Calculated properties

half-Heusler titanium cobalt antimonide (at 6 GPa) was studied in r2SCAN, where its hole mass (harmonic mean over directions) equals 0.709 m_e. When TiCoSb (half-Heusler C1b, F-43m) at ambient pressure is measured, the hole mass is 0.59 m_e (single crystal, light holes, ARPES).
Within PBE, scandium aluminate (ScAlO3) (#155) (-1.2% uniaxial strain along [0001]) (remark: doubtful) is found to have a hole mass (harmonic mean over directions) of 1.176 m_e.
SrAl2TiO6 (I-42m) was studied in LDA, where its hole mass (harmonic mean over directions) equals 0.991 m_e.
Within r2SCAN, CsLuTi2O6 (#38) is found to have a hole mass (harmonic mean over directions) of 1.656 m_e.
Ga2Al2PAs3 (#115) was studied in r²SCAN+D3(BJ)-ATM, where its hole mass (harmonic mean over directions) equals 0.236 m_e.
Within RPBE, cubic perovskite cesium germanium chloride is found to have a hole mass (harmonic mean over directions) of 0.155 m_e, a shear modulus (Hill average) of 12.43 GPa, a Young's modulus (Hill average) of 31.39 GPa, an elastic constant C11 of 42.00 GPa and an elastic constant C12 of 12.01 GPa.
AlInGa2O6 (#146) was studied in PBEsol (remark: doubtful), where its hole mass (harmonic mean over directions) equals 1.587 m_e.
Si2GeO6 (#5) was studied in r²SCAN+rVV10 (remark: doubtful), where its hole mass (harmonic mean over directions) equals 3.258 m_e.